Calculated properties

[RPA@r2SCAN] CaBi2O6 (space group P-31m): E_form = -1.48 eV/atom
[rVV10] C10H10O2S2 (space group C2/c), +1.5% biaxial strain in the (010) plane: elastic strain energy = 0.449 meV/atom, mean in-plane stress (negative in compression) = 0.430 GPa
[EAM (force field)] Fe₂Co₃Pt₂Ni (space group Amm2, #38) (remark: doubtful: it relaxed to a cell whose proportions differ from the given one's by over 8%; without LO-TO splitting): ω_max(Γ) = 328 cm^-1
[HSE06] rock-salt HfN (space group Fm-3m), -1.2% uniaxial strain along [111]: theoretical energy gap = 0.00 eV; vs lab value: unstrained HfN (Fm-3m): band gap = 0 eV (a metal, no gap)
[mTASK] MgAt₂ (space group I4̄2d, #122): average electron effective mass = 0.36 m_0
[r2SCAN] CsGeSbBr₆ (space group P312, #149) (remark: doubtful): hole conductivity effective mass (directional harmonic mean) = 4.510 m_0
[BEEF-vdW] HfMn2Ga5 (space group I4/mmm), spins alternating (101) planes: DOS within ~0.4 eV of EF = 0.732 states/eV per atom, largest atomic spin magnetic moment = 2.924 μ_B
[MGGAC] MgV₂O₄ (space group Fd3̄m, #227), on the lattice of MgCo2O4: DOS within ~0.4 eV of EF = 0.457 states/eV per atom, spin polarisation in the vicinity of the Fermi level = 97.93 %, largest atomic spin magnetic moment = 1.828 μ_B; vs lab value: MgV2O4 (Fd-3m): ordered moment = 0.47 μB (for V, the component along c, at a low temperature, by neutron diffraction, on a single crystal)